Calculated properties

| crystal | space group | case | theory | remark | result | expt. |
|---|---|---|---|---|---|---|
| NaLiMnS2 | Cm, #8 | - | DFT-HSE06 | - | isotropic shear modulus μ (Hill approximation) 21.56 GPa; Young's modulus (Voigt–Reuss–Hill average) 54.54 GPa; maximum spin magnetic moment on a single atom 4.405 μB; Voigt-Reuss-Hill Poisson ratio ν_VRH 0.265; polycrystalline P-wave velocity 5.129 km/s; isotropic aggregate VS 2.900 km/s | - |
| Al3BAs3Sb | Amm2 | - | MACE-MPA-0 (machine-learned potential) | - | isotropic shear modulus μ (Hill approximation) 32.65 GPa; Young's modulus (Voigt–Reuss–Hill average) 85.75 GPa; Voigt-Reuss-Hill Poisson ratio ν_VRH 0.313; calculated Vickers hardness (empirical relation) 4.930 GPa; polycrystalline P-wave velocity 5.414 km/s; isotropic aggregate VS 2.823 km/s | - |
| C5H5I3GaN | P21/c, #14 | in the C5H5Br3GaN lattice | r2SCAN+D3(BJ) | - | isotropic shear modulus μ (Hill approximation) 7.06 GPa; Young's modulus (Voigt–Reuss–Hill average) 19.19 GPa; Voigt-Reuss-Hill Poisson ratio ν_VRH 0.360 | - |
| Ba3GeO | Pm-3m | - | DFT-PBEsol | - | isotropic shear modulus μ (Hill approximation) 26.98 GPa; Young's modulus (Voigt–Reuss–Hill average) 66.76 GPa; c11 83.80 GPa; c12 21.64 GPa; c44 24.54 GPa; Voigt-Reuss-Hill Poisson ratio ν_VRH 0.237 | - |
| CuAgZnBr4 | P1, #1 | P1 site ordering, fraction of unlike pairs = 67% | PET-OMAD-S (machine-learned potential) | - | isotropic shear modulus μ (Hill approximation) 6.60 GPa; Young's modulus (Voigt–Reuss–Hill average) 17.96 GPa; maximum phonon frequency at Γ (simulation cell) 220.4 cm^-1; E − E(P222 ordering) 12.90 meV atom⁻¹; Voigt-Reuss-Hill Poisson ratio ν_VRH 0.360; polycrystalline P-wave velocity 2.466 km/s | - |
| SrCaFeN2 | C2/m, #12 | - | PET-OMat-S (machine-learned potential) | not the ground state | isotropic shear modulus μ (Hill approximation) 22.34 GPa; Young's modulus (Voigt–Reuss–Hill average) 57.69 GPa; Voigt-Reuss-Hill Poisson ratio ν_VRH 0.291; polycrystalline P-wave velocity 4.354 km/s; isotropic aggregate VS 2.363 km/s; Debye temperature derived from elastic moduli 302.0 K | - |
| ZrNbNi12Sb2 | I4/mmm | - | PET-OMat-S (machine-learned potential) | - | isotropic shear modulus μ (Hill approximation) 61.98 GPa; Young's modulus (Voigt–Reuss–Hill average) 165.0 GPa; c11 216.9 GPa; c12 137.9 GPa; c13 128.8 GPa; c33 240.9 GPa | - |
| Co3Pd5 | P4/mmm, #123 | - | MEAM (force field) | - | isotropic shear modulus μ (Hill approximation) 105.7 GPa; Young's modulus (Voigt–Reuss–Hill average) 279.1 GPa; c11 376.4 GPa; c12 180.2 GPa; c13 206.0 GPa; c33 403.7 GPa | - |
| V4AuAlC2 | P-6m2, #187 | - | MACE-MPA-0 (machine-learned potential) | - | isotropic shear modulus μ (Hill approximation) 82.97 GPa; Young's modulus (Voigt–Reuss–Hill average) 215.8 GPa; c11 296.5 GPa; c12 124.2 GPa; c13 119.6 GPa; c33 302.6 GPa | - |
| Ti6Co5Cu | Immm, #71 | - | MACE-MPA-0 (machine-learned potential) | - | isotropic shear modulus μ (Hill approximation) 36.06 GPa; Young's modulus (Voigt–Reuss–Hill average) 100.5 GPa; Voigt-Reuss-Hill Poisson ratio ν_VRH 0.393; polycrystalline P-wave velocity 5.540 km/s; isotropic aggregate VS 2.328 km/s; Debye temperature derived from elastic moduli 329.8 K | - |
| ordered IrAsTe0.25S0.75 | R3, #146 | - | MACE-MPA-0+D3(BJ) (machine-learned potential) | - | isotropic shear modulus μ (Hill approximation) 97.27 GPa; Young's modulus (Voigt–Reuss–Hill average) 248.0 GPa; c11 317.5 GPa; c12 125.6 GPa; c13 122.4 GPa; c33 281.4 GPa | - |
| Al4NPAs2 | P-4m2, #115 | - | BEEF-vdW | - | isotropic shear modulus μ (Hill approximation) 50.15 GPa; Young's modulus (Voigt–Reuss–Hill average) 126.1 GPa; c11 166.8 GPa; c12 41.77 GPa; c13 62.62 GPa | - |
| C8H6CrSe4 | P-1, #2 | - | rVV10 | - | isotropic shear modulus μ (Hill approximation) 3.65 GPa; Young's modulus (Voigt–Reuss–Hill average) 9.69 GPa; Voigt-Reuss-Hill Poisson ratio ν_VRH 0.327 | - |
| Mg3STe2 | Imm2, #44 | - | DFT-r2SCAN | - | isotropic shear modulus μ (Hill approximation) 16.07 GPa; Young's modulus (Voigt–Reuss–Hill average) 42.97 GPa; Voigt-Reuss-Hill Poisson ratio ν_VRH 0.337; polycrystalline P-wave velocity 4.397 km/s; isotropic aggregate VS 2.182 km/s | - |
| V2Ta4C3N3 | P3m1, #156 | in the V2W4C3N3 lattice | PET-OMat-S (machine-learned potential) | - | isotropic shear modulus μ (Hill approximation) 206.2 GPa; Young's modulus (Voigt–Reuss–Hill average) 523.5 GPa; c11 654.3 GPa; c12 230.6 GPa; c13 211.8 GPa; c33 802.1 GPa | - |
| In4Ga2P3As3 | P3m1 | - | PET-OMAD-S (machine-learned potential) | - | isotropic shear modulus μ (Hill approximation) 29.54 GPa; Young's modulus (Voigt–Reuss–Hill average) 76.37 GPa; c11 106.0 GPa; c12 41.56 GPa; c13 34.67 GPa; c33 119.5 GPa | - |
| CdHgZn4Se6 | P3m1, #156 | - | MACE-MPA-0+D3(BJ) (machine-learned potential) | - | isotropic shear modulus μ (Hill approximation) 18.17 GPa; Young's modulus (Voigt–Reuss–Hill average) 49.39 GPa; c11 82.10 GPa; c12 47.71 GPa; c13 38.93 GPa; c33 113.9 GPa | - |
| InAs | P63mc, #186 | in the InSb lattice | DFT-r2SCAN | - | isotropic shear modulus μ (Hill approximation) 21.89 GPa; Young's modulus (Voigt–Reuss–Hill average) 45.66 GPa; c11 47.81 GPa; c12 3.49 GPa; c13 -0.91 GPa; c33 50.87 GPa | unstrained InAs (F-43m): shear modulus 29.5 GPa (isotropic average of measured elastic constants), Young's modulus 74 GPa |
| Hg2MgSTe2 | I-4m2, #119 | - | DFT-PBEsol | - | isotropic shear modulus μ (Hill approximation) 12.25 GPa; Young's modulus (Voigt–Reuss–Hill average) 33.64 GPa; c11 68.93 GPa; c12 26.15 GPa; c13 38.51 GPa | - |
| ordered Ta0.5Nb0.5W0.5Mo0.5 | P4222, #93 | - | PET-OMat-S (machine-learned potential) | - | isotropic shear modulus μ (Hill approximation) 59.76 GPa; Young's modulus (Voigt–Reuss–Hill average) 164.7 GPa; maximum phonon frequency at Γ (simulation cell) 237.1 cm^-1; E − E(F-43m ordering) -0.383 meV atom⁻¹; Voigt-Reuss-Hill Poisson ratio ν_VRH 0.378; polycrystalline P-wave velocity 4.747 km/s | Ta0.5Nb0.5W0.5Mo0.5 (Im-3m): Young's modulus 220 GPa |
| ZrW3O8 | Cm, #8 | - | MACE-MPA-0 (machine-learned potential) | doubtful: it relaxed to a cell whose proportions differ from the given one's by over 8% | isotropic shear modulus μ (Hill approximation) 33.79 GPa; Young's modulus (Voigt–Reuss–Hill average) 93.28 GPa; Voigt-Reuss-Hill Poisson ratio ν_VRH 0.380; polycrystalline P-wave velocity 4.919 km/s; isotropic aggregate VS 2.164 km/s; Debye temperature derived from elastic moduli 296.4 K | - |
| DyPdAl2 | Cmcm, #63 | - | MACE-MPA-0 (machine-learned potential) | - | isotropic shear modulus μ (Hill approximation) 44.03 GPa; Young's modulus (Voigt–Reuss–Hill average) 113.5 GPa; Voigt-Reuss-Hill Poisson ratio ν_VRH 0.289; polycrystalline P-wave velocity 4.612 km/s; isotropic aggregate VS 2.512 km/s; Debye temperature derived from elastic moduli 311.5 K | - |
| Mn3CoNi4 | I4/mmm | - | SevenNet-0 (machine-learned potential) | doubtful: it relaxed to a cell whose proportions differ from the given one's by over 8% | isotropic shear modulus μ (Hill approximation) 36.10 GPa; Young's modulus (Voigt–Reuss–Hill average) 98.60 GPa; c11 159.4 GPa; c12 76.60 GPa; c13 131.3 GPa; c33 183.7 GPa | - |
| ordered Ga0.5Al0.5Bi | Ama2, #40 | - | MACE-MPA-0 (machine-learned potential) | - | isotropic shear modulus μ (Hill approximation) 18.13 GPa; Young's modulus (Voigt–Reuss–Hill average) 48.09 GPa; maximum phonon frequency at Γ (simulation cell) 250.3 cm^-1; E − E(I-42d ordering) 0.103 meV atom⁻¹; Voigt-Reuss-Hill Poisson ratio ν_VRH 0.326; polycrystalline P-wave velocity 3.285 km/s | - |
| TiNi2B4 | Immm | - | MACE-MPA-0 (machine-learned potential) | - | isotropic shear modulus μ (Hill approximation) 136.3 GPa; Young's modulus (Voigt–Reuss–Hill average) 343.6 GPa; Voigt-Reuss-Hill Poisson ratio ν_VRH 0.260; polycrystalline P-wave velocity 8.353 km/s; isotropic aggregate VS 4.754 km/s; Debye temperature derived from elastic moduli 780.2 K | - |
| LaInCu2Te4 | P2/m, #10 | - | PET-OMat-S (machine-learned potential) | - | isotropic shear modulus μ (Hill approximation) 14.76 GPa; Young's modulus (Voigt–Reuss–Hill average) 39.21 GPa; Voigt-Reuss-Hill Poisson ratio ν_VRH 0.328; polycrystalline P-wave velocity 3.056 km/s; isotropic aggregate VS 1.546 km/s; Debye temperature derived from elastic moduli 166.2 K | - |
| Cs2S5 | C2/m, #12 | - | PET-OMAD-S (machine-learned potential) | - | isotropic shear modulus μ (Hill approximation) 9.55 GPa; Young's modulus (Voigt–Reuss–Hill average) 24.52 GPa; Voigt-Reuss-Hill Poisson ratio ν_VRH 0.284; polycrystalline P-wave velocity 3.012 km/s; isotropic aggregate VS 1.655 km/s; Debye temperature derived from elastic moduli 178.8 K | - |
| SiP | R3m, #160 | - | r2SCAN+D3(BJ) | - | isotropic shear modulus μ (Hill approximation) 32.39 GPa; Young's modulus (Voigt–Reuss–Hill average) 77.86 GPa; c11 189.9 GPa; c12 35.95 GPa; c13 9.35 GPa | - |
| Zn3MnO4 | Pmmm | - | MACE-MPA-0 (machine-learned potential) | - | isotropic shear modulus μ (Hill approximation) 55.13 GPa; Young's modulus (Voigt–Reuss–Hill average) 149.0 GPa; maximum phonon frequency at Γ (simulation cell) 507.5 cm^-1; Voigt-Reuss-Hill Poisson ratio ν_VRH 0.351; polycrystalline P-wave velocity 6.245 km/s; isotropic aggregate VS 2.988 km/s | - |
| ordered Hf1.5Zr0.5CTe | P3m1, #156 | - | MACE-MPA-0 (machine-learned potential) | - | isotropic shear modulus μ (Hill approximation) 87.61 GPa; Young's modulus (Voigt–Reuss–Hill average) 222.7 GPa; c11 261.5 GPa; c12 98.10 GPa; c13 115.6 GPa; c33 278.4 GPa | - |
| In3Al2GaN5Sb | Cm | - | PET-OMat-S (machine-learned potential) | - | isotropic shear modulus μ (Hill approximation) 25.92 GPa; Young's modulus (Voigt–Reuss–Hill average) 68.99 GPa; Voigt-Reuss-Hill Poisson ratio ν_VRH 0.331; polycrystalline P-wave velocity 4.314 km/s; isotropic aggregate VS 2.171 km/s; Debye temperature derived from elastic moduli 284.1 K | - |
| YSiO | R-3m, #166 | - | SevenNet-0 (machine-learned potential) | - | isotropic shear modulus μ (Hill approximation) 31.91 GPa; Young's modulus (Voigt–Reuss–Hill average) 86.22 GPa; c11 135.4 GPa; c12 78.26 GPa; c13 67.65 GPa; c33 171.0 GPa | - |